Simulation summary

At the PET-OMat-S+D3(BJ) (machine-learned potential) level, Sr₂TeBr₂ [P-3m1, trigonal] shows a volume per atom of 35 Å^3/atom.

According to Stillinger-Weber (force field), HgZn5Se6 [P3m1] has a C44 of 22.00 GPa, a ν (Hill average) of 0.317, a speed of sound (longitudinal, polycrystalline) of 4.045 km/s, a transverse wave speed c_T in a polycrystalline solid of 2.092 km/s and a θ_D from the mean sound velocity of 243.1 K.

According to r2SCAN0, ZrHfN₂O [I4mm, tetragonal] (under 9 GPa) has a calculated min. direct gap of 4.362 eV.

According to OFR2, Nb₃ZrC₄ [Pm-3m, cubic] has a volume per atom of 12 Å^3/atom.

According to rVV10, SnGe₂Se₆ [C2/m, monoclinic] has an enthalpy of formation of -0.1 eV/atom.

According to HSE, Ag2RhCu [P4mm] has a density of states within about 0.2 eV of the Fermi energy of 0.402 states/eV per atom, a spin polarisation near the Fermi level of -33.71 % and a maximum spin magnetic moment on a single atom of 0.914 μ_B.

In experiments on BPO4 (I-4) at ambient pressure, the volume is 10.38 Å³/atom (diffraction). At the GGA-PBEsol level, cristobalite-type BPO4 [I-4] (at 12 GPa) shows a volume per atom of 9 Å^3/atom.

At the HISS level, Hg₂SnMgS₄ [I-42m, tetragonal] (remark: without LO-TO splitting) shows a maximum zone-center phonon frequency (no LO-TO splitting) of 329 1/cm.

At the HSEsol level, MnBaSb [P4/nmm, tetragonal] (remark: not the ground state; without LO-TO splitting) shows a maximum zone-center phonon frequency (no LO-TO splitting) of 168 1/cm.

According to PET-OMAD-S (machine-learned potential), Ca₃Sr₃As₄P₂ [P-62m, hexagonal] has a C44 of 29.41 GPa, a highest phonon frequency at q = 0 for the cell used in the calculation of 340.8 1/cm, a formation energy referenced to the P-62m phases of Ca₃As₂P and Sr₃As₂P of 12.05 meV atom⁻¹, a ν (Hill average) of 0.268, a speed of sound (longitudinal, polycrystalline) of 4.591 km/s and a transverse wave speed c_T in a polycrystalline solid of 2.583 km/s.

At the SCAN+rVV10 level, NbTi₅ [P-62m, hexagonal] (remark: doubtful: it includes the strain energy of another functional's geometry) shows an enthalpy of formation of 0.1 eV/atom.

At the BLYP+D3 level, In₃Zn₃AsP₂Te₃ [Cm, monoclinic] shows a directional harmonic mean hole mass ⟨1/m_h*⟩⁻¹ of 0.159 m_e.

According to r²SCAN, In₃CuP₂Te₂ [P-4m2, tetragonal] has an enthalpy of formation of -0.4 eV/atom.

According to r²SCAN, KPS3 [Immm] has an enthalpy of formation of -0.8 eV/atom.

According to DD-RSH-CAM, HgTl₂SiSe₄ [I-42m, tetragonal] (shear strain of +3.6% between the [110] and [001] directions) has a calculated min. direct gap of 1.679 eV.

According to HSE06+D3, H4SnNCl3 [R3] has a calculated min. direct gap of 3.487 eV.

According to PBEsol+U, silver zinc phosphate [I-4, tetragonal] (biaxially strained by +0.8% in the (001) plane) (remark: without LO-TO splitting) has a maximum zone-center phonon frequency (no LO-TO splitting) of 994 1/cm.

According to HSE12, Al₂GaIn₂Sb₅ [R3m, rhombohedral] has a calculated E_gap of 0.8 eV.

At the GGA-PBEsol level, CuTaTi₂ [P4/mmm, tetragonal] shows a density of 9.123 g cm⁻³, an average nearest-neighbor distance ⟨d_NN⟩ of 2.705 Å, a lattice parameter a of 3.156 Å, a unit cell dimension c of 6.217 Å and a mean bond length between the Cu site and its 14 nearest neighbours of 2.883 Å.

According to r²SCAN, Al₃InN₂As₂ [Cm, monoclinic] has a density of states within about 0.2 eV of the Fermi energy of 0.086 states/eV per atom.

According to r2SCAN+D3(BJ), Bi₂AlScO₆ [Cm, monoclinic] has an electron band mass of 0.85 m_e.

At the r2SCAN+D3(BJ) level, InLa₂Ge [P4/mmm, tetragonal] shows an enthalpy of formation of -0.7 eV/atom.

At the GGA-PBEsol level, Sc₂CuLiSe₄ [I-42m, tetragonal] (shear strain of +5.4% between the [100] and [001] directions) shows a minimum optical phonon frequency ω_min at the Γ point (imaginary modes negative) of 49.37 1/cm, a mean high-frequency relative permittivity of 7.101 and a long-wavelength index of refraction (isotropic average) of 2.665.

According to HSE, Ca2Cu2PAs [P-6m2] (-0.8% uniaxial strain along [1-100]) has a volume per atom of 19 Å^3/atom.

At the r²SCAN level, KRbS [F-43m, cubic] shows a minimum optical phonon frequency ω_min at the Γ point (imaginary modes negative) of 106.6 1/cm.

When Mg2Si (Fm-3m) is measured, the highest zone-centre phonon is 266.9 cm⁻¹ (300 K, infrared-active TO mode). At the r²SCAN level, Mg2Si [Fm-3m] (remark: without LO-TO splitting) shows a maximum zone-center phonon frequency (no LO-TO splitting) of 286 1/cm.

Experiment gives MgTe (phase not stated) at ambient pressure a band gap of 3.6 eV. At the HSE level, rocksalt magnesium telluride (under 2 GPa) shows a calculated E_gap of 1.1 eV.

According to r²SCAN, Zn3Ga [R-3m] has an enthalpy of formation of 0.1 eV/atom.

At the MS2 level, SnGaO₃ [P-31m, trigonal] shows a calculated E_gap of 1.6 eV.

At the rigid-ion Morse (force field) level, CaGe₄O₉ [C2, monoclinic] (biaxially strained by -1% in the (010) plane) shows a volume per atom of 13 Å^3/atom.

According to PBEsol+DMFT, HfCo₂Ge₂ [I4/mmm, tetragonal] has a highest long-lived on-site d-electron moment in the paramagnetic (PM) phase of 0.194 μ_B, a max. instantaneous d moment of 1.383 μ_B and a quasi-particle mass in units of the bare band mass of 1.323.

According to GGA-PBEsol, magnesium fluosilicate [Fm-3m, cubic] (remark: without LO-TO splitting) has a maximum zone-center phonon frequency (no LO-TO splitting) of 734 1/cm.